First-principles data

Calculations on CoNiGeSi (P21) with WC yield a calculated electronic band gap of 0.0 eV. With HSE06, we obtain for the (11-20) surface of CdHgTe2 (R3m) (4.6 Å film) a calculated electronic band gap of 2.3 eV. Calculations on CuPt-ordered InGaSb2 (11-20) (8.9-Å-thick slab) with optB86b-vdW yield a calculated electronic band gap of 0.6 eV. Experiment gives bulk Ga0.5In0.5Sb (alloy, F-43m) a band gap of 0.43 eV. With r2SCAN, we obtain for Ni2Cu3 (110) (I4/mmm) (7.0-Å-thick slab) a calculated electronic band gap of 0.0 eV. Calculations on MgZnO2 (P4/mmm) with r2SCAN yield a calculated electronic band gap of 2.3 eV. In the lab, Mg0.5Zn0.5O (alloy) shows a band gap of 4.5 eV (film, metastable solid solution). Calculations on AlAs with HSE06@PBE yield a calculated electronic band gap of 2.1 eV. As measured, it has a band gap of 2.16 eV (cubic, indirect). Calculations on the (001) surface of WPt (Pmma) (10.0 Å film) with PBE yield a calculated electronic band gap of 0.0 eV. With HSE06@PBE, we obtain for BN (P-6m2) a calculated electronic band gap of 5.6 eV. As measured, it has an optical gap of 6.04 eV (deep-UV cryogenic micro-photoluminescence of the exciton). Calculations on Al5P3As2 (Imm2) with PBEsol yield a calculated electronic band gap of 1.2 eV. With LDA, we obtain for a (10-10) film of NiCdSn2 (~7 Å thick, indexed on the ordered crystal's axes, outermost Sn replaced by Pb) a calculated electronic band gap of 0.0 eV. Calculations on InGaS3 (R3c) with HSE06@PBE yield a calculated electronic band gap of 0.9 eV. Measurements on InGaS3 (P61) find a band gap of 2.73 eV (imaging spectroscopic ellipsometry). With r2SCAN, we obtain for PbCdSeTe (11-20) (R3m) (4.3-Å-thick slab) a calculated electronic band gap of 2.0 eV. Calculations on chalcopyrite ZnSiAs2 (110) (I-42d) (7.9-Å-thick slab) with HSE03 yield a calculated electronic band gap of 1.0 eV. In the lab, bulk ZnSiAs2 (chalcopyrite, I-42d) shows a band gap of 1.7 eV (298 K). Calculations on Ca2AgGa (Amm2) with PBEsol yield a calculated electronic band gap of 0.0 eV. Calculations on Mg2ZnO3 (10-10) (P-3m1) (10.4-Å-thick slab) with HSE06 yield a calculated electronic band gap of 1.2 eV. With HSEsol, we obtain for InGaS2 (Pmn2_1) a calculated electronic band gap of 2.0 eV. With optB86b-vdW, we obtain for a (100) film of TaGa2Al (thickness: approx. 8 Å) a calculated electronic band gap of 0.0 eV. Calculations on BaMn2P2 (101) (I4/mmm) (3.6-Å-thick slab) with PBEsol yield a calculated electronic band gap of 0.0 eV. With PBE0@PBE, we obtain for zinc-blende CdTe (F-43m) a calculated electronic band gap of 2.0 eV. Measurements on it find a band gap of 1.44 eV. With HSE06, we obtain for a sheet of BiSbTe3 (R3m) (layer count 1) a calculated electronic band gap of 1.2 eV. Calculations on GaAl3PAs3 (11-20) (R3m) (8.0-Å-thick slab) with PBE yield a calculated electronic band gap of 1.2 eV. Calculations on TiNbMo2 (Imm2) with WC yield a calculated electronic band gap of 0.0 eV. With GW (G0W0 from PBEsol), we obtain for NaAgTiWO6 (R3) a calculated electronic band gap of 3.4 eV. With PBEsol, we obtain for a (10-10) film of MoC (approx. thickness 8 Å, As instead of the outermost C) a calculated electronic band gap of 0.0 eV. Calculations on WC-type NbN (11-20) (P-6m2) (13.3-Å-thick slab) with PBE yield a calculated electronic band gap of 0.0 eV. When bulk NbN (δ, cubic, Fm-3m) is measured, the band gap is 0 eV (a metal, no gap). With HSE06@PBE, we obtain for Al2AsSb (P3m1) a calculated electronic band gap of 0.9 eV. Calculations on a sheet of LiPO2H2 (C2/m) (2 layers) with HSE06@PBE yield a calculated electronic band gap of 6.8 eV. With PBE, we obtain for LaYO3 (P-3m1) a calculated electronic band gap of 4.0 eV. Calculations on the (110) face of strontiofluorite (SrF2) (4.1-Å-thick slab) with PBE (remark: doubtful) yield a calculated electronic band gap of 6.4 eV. Calculations on ferroelectric LiTaO3 with r2SCAN yield a calculated electronic band gap of 4.4 eV. When LiTaO3 (R3c) is measured, the band gap is 4.7 eV. With PBE0@PBE, we obtain for NaYS2 (R-3m) a calculated electronic band gap of 4.0 eV. Experiment gives NaYS2 (R-3m) a band gap of 4.01 eV (doped, band edge in photoluminescence excitation). Calculations on CdHgS2 (P3m1) with HSE06@PBE yield a calculated electronic band gap of 1.1 eV.